First-principles data

Q: What does r2SCAN meta-GGA give for NbW3Co3NiGe4 [Pm]?
A: The mean atomic volume is 13.4 Å3/atom.

Task: estimate the HSE06 hybrid DFT result for Cs3PS3 [R3m].
Answer: mean atomic volume 35.5 Å3/atom

Q: What does PET-OMat-S (machine-learned potential) give for Zr2Ag2In3Sn [Fmmm]?
A: The mean atomic volume is 21.2 Å3/atom.

Task: estimate the DFT-LDA result for a neutral vacancy on the S sublattice (VS) (next to 1 Sn and 2 W) in a sheet of SnWMoS6 (27-atom cell).
Answer: calculated largest gap near EF 0.439 eV and calculated energy of the lowest unoccupied state relative to the highest occupied state 0.439 eV

Q: What does optB88-vdW give for Cu substituting for Zn in LiZn2GaO4 [I-42m] (1 in 8)?
A: The total spin moment per cell is 1 μB and the largest atomic spin magnetic moment is 0.562 μB.

Q: What does PET-MAD-S 1.6 (machine-learned potential) give for Mg2ZrAgAuGa2 [P2/m]?
A: The bulk modulus B0 is 86 GPa.

Q: What does HSE12s give for Pb3Hf2SnO9 [P3m1]?
A: The calculated largest gap near EF is 4.332 eV and the calculated energy of the lowest unoccupied state relative to the highest occupied state is 4.332 eV.

Task: estimate the N12 result for Li2BaMnV2O8 [P-3].
Answer: largest atomic spin magnetic moment 4.360 μB

Task: estimate the DFT-LDA result for the (11-20) Mo2AlC surface [R3m] (9.0 Å film).
Answer: density of states within about 0.2 eV of the Fermi energy 0.773 states/eV per atom

Task: estimate the r2SCAN meta-GGA result for the (010) CdHgZnSe3 surface [Cm] (10.5 Å film).
Answer: ionization energy 5.78 eV

Task: estimate the r2SCAN meta-GGA result for a Sn atom occupying an As lattice site (SnAs) in In3AlN3As [P3m1] (1 in 4).
Answer: a-axis lattice constant 3.632 Å, unit-cell parameter c 12.17 Å, average bond length at the dopant site (4 nearest neighbors) 2.629 Å and per-atom volume change ΔV/V0 1.681 %

Q: What does r2SCAN meta-GGA give for a neutral O interstitial (O_i) in Nb3Pd2 [I4/mmm] (25-atom cell)?
A: The density of states within about 0.4 eV of the Fermi energy is 0.682 states/eV per atom.

Q: What does DFT-LDA give for Ir substituting for Hf in 1T-HfTe2 [P-3m1] (1 in 9)?
A: The density of states within about 0.4 eV of the Fermi energy is 0.284 states/eV per atom.

Measurements on SrCuO2 (phase not stated) find an optical gap of 1.8 eV (charge-transfer gap).
Task: estimate the r2SCAN meta-GGA result for SrCuO2 [Cmmm].
Answer: calculated bandgap 0.00 eV

Q: What does r2SCAN meta-GGA give for Hf4C2AsS [P-6m2]?
A: The mean atomic volume is 15.3 Å3/atom.

Task: estimate the HSE06 hybrid DFT result for a C atom occupying a N lattice site (CN) (site 2 of 4) in In2GaAl3N6 [R3] (1 in 24).
Answer: calculated largest gap near EF 1.223 eV, calculated energy of the lowest unoccupied state relative to the highest occupied state 1.056 eV, total spin moment per cell 1 μB and largest atomic spin magnetic moment 0.406 μB

Task: estimate the HSE06 hybrid DFT result for the (010) CaPtSi surface [Pnma] (8.7 Å film) (remark: doubtful: it includes the strain energy of another functional's geometry).
Answer: E_surf 1.05 J/m2

Task: estimate the GGA-PBEsol result for Mg2PdBi [P4/mmm].
Answer: density of states within about 0.4 eV of the Fermi energy 0.363 states/eV per atom

Q: What does r2SCAN meta-GGA give for a (110) thin film of EuIn4 (about 9 Å thick, with Sn for the outermost In)?
A: The electron spin polarization in an energy window around EF is 26.09 % and the largest atomic spin magnetic moment is 6.997 μB.

Q: What does TASK give for an atomically thin sheet of CoFCl?
A: The largest atomic spin magnetic moment is 2.666 μB.

Q: What does MS2 give for Y3PSb2 [Fmmm]?
A: The density of states within about 0.4 eV of the Fermi energy is 0.123 states/eV per atom.

Task: estimate the DD-r2SCANH result for Al4Se3S3 [Cm].
Answer: calculated bandgap 3.72 eV

Task: estimate the r2SCAN+D3(BJ) result for TaMoS3Te [Pm].
Answer: a-axis lattice constant 5.776 Å, unit-cell edge length b 3.285 Å and unit-cell parameter c 13.14 Å

When K2SrTa2O7 (I4/mmm) is measured, the optical gap is 3.8 eV (roughly, at an unstated temperature, by diffuse reflectance, on a powder).
Q: What does DFT-LDA give for a P atom occupying an O lattice site (PO) (site 1 of 3) in Ruddlesden–Popper K2SrTa2O7 (1 in 14) (remark: doubtful)?
A: The calculated largest gap near EF is 0.402 eV.